[DFT-PBE] Fe2LaO6Sb in R32, rhombohedral, on the lattice of LaSc2SbO6: calculated band gap = 0.00 eV
[revTPSS] MgPbGe2N4 in Cm (remark: doubtful): hole mass (harmonic mean over directions) = 0.712 m_e
[DFT-PBEsol] BiLi6N in P-6m2, hexagonal: energy of formation = -0.25 eV/atom
[DFT (LDA)] C5NbTa4 in R-3m, rhombohedral: density of states within about 0.2 eV of the Fermi level = 0.341 states/eV per atom
[RPBE] 19H-CSi, -0.5% biaxial strain in the (10-10) plane: calculated smallest direct gap = 3.131 eV; vs experiment: unstrained CSi (3C, F-43m): smallest direct gap = 6.0 eV (298 K)
[PBE+SOC] Cu: density of states within about 0.2 eV of the Fermi level = 0.298 states/eV per atom, mean Fermi velocity = 11.27 10⁵ m/s, shear modulus (Hill average) = 54.32 GPa, Young's modulus (Hill average) = 145.0 GPa, elastic constant C11 = 182.2 GPa, elastic constant C12 = 128.2 GPa; vs experiment: shear modulus = 46 GPa (99.90% pure), Young's modulus = 130 GPa (soft), C11 = 170 GPa (fcc, single crystal, 298 K), C12 = 121.4 GPa (single crystal, 300 K)
[WC] IrP2 in P21/c, monoclinic: calculated band gap = 0.62 eV; vs experiment: optical gap = 1.0 eV (arsenopyrite, powder, 295 K, approximate, diffuse reflectance)
[DFT-r2SCAN] PdPt3Si8Ti4 in Pm, monoclinic: volume = 15.6 Å³/atom
[DFT-PBEsol] wurtzite SeZn, -0.75% biaxial strain in the (0001) plane (remark: doubtful): mean electronic relative permittivity = 7.229, long-wavelength refractive index (mean over directions) = 2.689; vs experiment: unstrained SeZn (F-43m): electronic permittivity = 5.9, refractive index = 2.4 (infrared)
[PBE+D3(BJ)] BrIPb in F-43m, cubic, at 4 GPa (remark: without LO-TO splitting): top optical phonon = 120 cm-1
[DFT-PBE] Pb5Si2Sn in P3m1, trigonal, at 6 GPa: change in volume = -13.01 %
[PET-OMat-S (machine-learned potential)] Ag3Cd in P63/mmc, -1% uniaxial strain along [11-20]: volume = 18.5 Å³/atom
[SevenNet-0 (machine-learned potential)] Ge5HfN8 in F-43m, cubic: volume = 10.9 Å³/atom
[HSE06@PBE] fergusonite LaNbO4 in C2/c, +1% biaxial strain in the (010) plane: calculated smallest direct gap = 5.788 eV; vs experiment: LaNbO4 (C2/c): optical gap = 4.35 eV (from a fit that allows for excitons, at an unstated temperature, by diffuse reflectance, on a powder)
[PBE+D3(BJ)] Ga2SeTe in P-3m1, trigonal, -3.6% uniaxial strain along [0001]: volume = 26.5 Å³/atom
[DFT-r2SCAN] L12 FePt3 in Pm-3m, cubic (remark: not the ground state): density of states within about 0.2 eV of the Fermi level = 0.768 states/eV per atom, mean Fermi velocity = 4.012 10⁵ m/s, spin polarisation near the Fermi level = -21.40 %, shear modulus (Hill average) = 88.72 GPa, Young's modulus (Hill average) = 237.7 GPa, elastic constant C11 = 325.8 GPa
[DFT-HSE06] HgSe2Zn in P3m1, trigonal, -0.8% biaxial strain in the (10-10) plane: calculated band gap = 0.78 eV
[PET-OMat-S (machine-learned potential)] AlCoNi6 in P4/mmm, tetragonal: energy of formation = -0.20 eV/atom
[MACE-MPA-0 (machine-learned potential)] BaO4OsSr in I4mm, tetragonal: volume = 14.8 Å³/atom
[DFT-HSE06] Al3As2Sb in Imm2, orthorhombic: calculated band gap = 1.83 eV
[DFT-PBEsol] GaN in P63/mmc, hexagonal: density = 7.218 g/cm³, mean distance to the nearest neighbour = 2.128 Å, lattice constant a = 2.970 Å, lattice constant c = 5.043 Å, shortest distance from Ga to another atom = 2.128 Å; vs experiment: GaN (wurtzite, P63mc): density = 6.15 g/cm³
[DFT-PBE] CuN2NaSn in P-4m2, tetragonal (remark: doubtful): lowest optical phonon at the zone centre (negative if imaginary) = -129.1 cm⁻¹
[DFT (LDA)] GeHf5N8 in I-4, tetragonal (remark: doubtful: it includes the strain energy of another functional's geometry): energy of formation = -1.47 eV/atom
[PET-OMAD-S (machine-learned potential)] Li2CuClBr2 in P3m1: energy of formation = -1.20 eV/atom